First-principles data

* orthorhombic VIr: r2SCAN formation enthalpy -0.61 eV per atom
* L12 FePd3 (space group Pm-3m): BEEF-vdW, with its ensemble's spread formation enthalpy -0.11 eV per atom; vs experimental value: formation enthalpy = -63.99 kJ/mol (high-temperature direct synthesis calorimetry)
* B2 RuGa (space group No. 221): r2SCAN formation enthalpy -0.32 eV per atom; vs experimental value: formation enthalpy = -70.8 kJ/mol (give or take 0.024, by direct synthesis calorimetry)
* cesium manganese bromide CsMnBr₃ (space group No. 194): vdW-DF-cx volume 31.3 Å³ per atom; vs experimental value: volume = 32.76 Å³/atom (diffraction)
* Ca5(BO3)3F (space group Cm): LAK unit cell dimension a 8.143 angstrom, cell length b 16.089 angstrom, c-axis lattice parameter 3.545 angstrom, beta 100.76 °; vs experimental value: a = 8.129, b = 16.051, c = 3.539 Å (diffraction structure determination, on the paper's own axes)
* cubic double perovskite Ba₂ZnWO₆: HSEsol calculated direct band gap 4.65 eV
* rhombohedral Ni₃S₂: PBE+U volume 16.1 Å³ per atom; vs experimental value: volume = 13.50 Å³/atom (diffraction)
* Lu₅In₃ intermetallic (space group No. 193): RPBE unit cell dimension a 8.975 angstrom, c-axis lattice parameter 6.481 angstrom
* strontium indium arsenide SrIn₂As₂ (space group No. 194): r2SCAN+D4 unit cell dimension a 4.236 angstrom, c-axis lattice parameter 18.154 angstrom; vs experimental value: a = 4.215, c = 18.067 Å (hexagonal)
* samarium chromium oxide SmCrO₃ (space group No. 62): vdW-DF2 (remark: in its own antiferromagnetic order; 4f moments left out) net magnetization 0.00 μB per atom
* B2 PdAl: vdW-DF3-opt2 volume 14.3 Å³ per atom
* orthorhombic LuFeO3 (space group Pnma): r2SCAN+D4 (remark: in its own antiferromagnetic order) net magnetization 0.00 μB per atom; vs experimental value: saturation moment per atom = 0.0108 μB (orthoferrite, in a saturating field, weak ferromagnetic moment of canted antiferromagnet)
* Mo2N (space group I41/amd): LAK volume 12.3 Å³ per atom; vs experimental value: volume = 11.76 Å³/atom (diffraction)
* bismuth titanium oxide Bi₁₂TiO₂₀ (space group No. 197): revTPSS formation enthalpy -1.41 eV per atom
* MgAl₂O₄ spinel: r2SCAN rigidity modulus μ of the isotropic aggregate 107 GPa, E_iso 272 GPa, isotropic Poisson ratio ν 0.274, second-order elastic constant C11 283 GPa, second-order elastic constant C12 159 GPa, second-order elastic constant C13 159 GPa; vs experimental value: shear modulus = 109 GPa (spinel), Young's modulus = 238 GPa (ceramic), Poisson's ratio = 0.26 (spinel, polycrystal), C11 = 282.9 GPa (spinel, single crystal, MHz ultrasonics), C12 = 153 GPa (cubic, single crystal)
* BiNbO4 (space group Pnna): PBE formation enthalpy -2.11 eV per atom